First-principles data

Calculations on ordered InAl$_{0.75}$Ga$_{0.25}$S$_3$ (R3, #146) with HSE06@PBE yield a calculated VBM–CBM gap of 1.8 eV.
With rVV10, we obtain for AlBNSb (P-6m2, #187) a lowest ω$_{opt}$(Γ) (< 0 if imaginary) of -222.5 1/cm.
With rigid-ion Morse (force field), we obtain for GeSi3O8 (C2) (-1% uniaxial strain along [010]) an E$_{strain}$ of 0.182 meV atom⁻¹ and an applied uniaxial stress (σ > 0 for tension) of -0.404 GPa.
Calculations on CuGaSTe (R3m, #160) with PET-MAD-S 1.6+D3(BJ) (machine-learned potential) yield an average volume per atom of 22 Å³ per atom.
With GFN1-xTB (tight binding), we obtain for TiMo$_3$S$_8$ (P-6m2, #187) (remark: doubtful: it relaxed to a cell whose proportions differ from the given one's by over 8%) an average volume per atom of 18 Å³ per atom.
Calculations on GaB$_7$N$_6$P$_2$ (Cm, #8) (at 1.5 GPa) with PBE+D3(BJ) yield a directionally averaged hole effective mass (harmonic mean) of 0.418 m0.
With PBE, we obtain for Li2TbMn6Cu3 (Ama2) an E$_{form}$ of 0.2 eV atom⁻¹.
Calculations on Pb2HfTiO6 (R3m) with MACE-MPA-0 (machine-learned potential) yield a lowest ω$_{opt}$(Γ) (< 0 if imaginary) of -31.04 1/cm.
With MACE-MPA-0 (machine-learned potential), we obtain for Zr$_2$Ge$_2$TeO (P4mm, #99) an average volume per atom of 19 Å³ per atom.
Calculations on a nanosheet of BiSbSeTe$_2$ (+4.5% uniaxial strain in its plane, at right angles to a shortest lattice vector, other dimensions held) with PBEsol yield an ionization potential of 5.2 eV.
With r²SCAN, we obtain for CdBe$_4$S$_5$ (R3m, #160) an average volume per atom of 16 Å³ per atom.
With PBE, we obtain for ScGe$_2$SbTe$_5$ (P3m1, #156) (+1.5% biaxial strain in the (0001) plane, other dimensions held) a calculated lowest direct bandgap of 0.476 eV.
Calculations on Mn$_3$IrAl$_3$Sn (P-6m2, #187) (-2.4% biaxial strain in the (0001) plane) with PBE yield a largest atomic spin magnetic moment of 1.851 Bohr magnetons, an E$_{strain}$ of 18.30 meV atom⁻¹ and an avg. in-plane stress (+ = tension) of -9.156 GPa.
Calculations on ordered Sr$_{0.5}$Ca$_{0.5}$CuO$_2$ (I4/mmm, #139) (+1% biaxial strain in the (001) plane) with PBE yield an a-axis length of 5.594 Å, a lattice parameter c of 6.669 Å, a ρ of 5.073 g/cm3, a mean nearest-neighbour distance of 2.130 Å, a minimum distance from O to its nearest neighbors of 1.978 Å and a longest O bond length in the first coordination shell of 1.978 Å.
Calculations on MnCo$_4$Ni$_3$ (P-4m2, #115) with MEAM (force field) yield an average volume per atom of 11 Å³ per atom.
Calculations on MgCdAlGa3O8 (R3m) with LDA (remark: doubtful: it includes the strain energy of another functional's geometry) yield an E$_{form}$ of -2.3 eV atom⁻¹.
With r²SCAN, we obtain for ScMgGe (P63/mmc) an E$_{form}$ of -0.5 eV atom⁻¹.
With PET-OMat-S (machine-learned potential), we obtain for Li$_2$Ag$_4$ZnPb (R-3m, #166) (-3.6% biaxial strain in the (0001) plane, other dimensions held) an E$_{strain}$ of 22.09 meV atom⁻¹ and an avg. in-plane stress (+ = tension) of -5.990 GPa.
With PBEsol, we obtain for ordered InSb$_{0.25}$P$_{0.75}$ (P-43m, #215) an average volume per atom of 28 Å³ per atom.
Calculations on Ni$_3$Al$_4$ (Cm, #8) with PBE yield a mean density of states in a window of roughly ±0.2 eV centred on E$_F$ of 0.354 states/eV per atom.
Calculations on In6GaAlN8 (Pm) (-1% biaxial strain in the (001) plane) with GFN1-xTB (tight binding) yield an average volume per atom of 16 Å³ per atom.
With HSE06@PBE, we obtain for lead(II) sulfate (Pmn2$_1$, #31) a calculated VBM–CBM gap of 5.4 eV.
With PET-OMat-S+D3(BJ) (machine-learned potential), we obtain for NaCl-type ytterbium monoselenide (+1% biaxial strain in the (001) plane) an E$_{strain}$ of 3.261 meV atom⁻¹ and an avg. in-plane stress (+ = tension) of 2.350 GPa.
Calculations on ZnSn$_3$ (P6$_3$/mmc, #194) with PBE+D3 yield an average volume per atom of 25 Å³ per atom.
Calculations on a nanosheet of BiSbBr$_6$ with PBE yield an ionization potential of 6.7 eV.
With LDA, we obtain for zinc blende cadmium sulphide (F-43m, #216) an average volume per atom of 24 Å³ per atom. Measurements on CdS (F-43m) find a volume of 24.81 Å³/atom (diffraction).
Calculations on ordered Sn$_{0.5}$Si$_{0.5}$O$_2$ (C2, #5) (+3% biaxial strain in the (100) plane) with HSE06@PBE yield a calculated VBM–CBM gap of 4.0 eV.
With r²SCAN, we obtain for Cr$_2$In (I4/mmm, #139) (+1.8% shear strain between [100] and [001]) a mean nearest-neighbour distance of 2.504 Å, a minimum distance from Cr to its nearest neighbors of 2.355 Å and a longest Cr bond length in the first coordination shell of 2.400 Å.
With LDA, we obtain for RbVF$_3$ (P6$_3$/mmc, #194) a largest atomic spin magnetic moment of 2.154 Bohr magnetons.
Calculations on RbOs$_2$O$_6$ (Fd-3m, #227) with SCAN yield a mean density of states in a window of roughly ±0.4 eV centred on E$_F$ of 0.562 states/eV per atom.
Calculations on Zr$_7$Co$_6$ (R-3m, #166) with r²SCAN yield a mean density of states in a window of roughly ±0.4 eV centred on E$_F$ of 0.898 states/eV per atom.
Calculations on CaMg$_2$Sb$_2$ (P-3m1, #164) (+1.5% biaxial strain in the (0001) plane) with PBEsol yield an E$_{strain}$ of 3.608 meV atom⁻¹ and an avg. in-plane stress (+ = tension) of 1.371 GPa.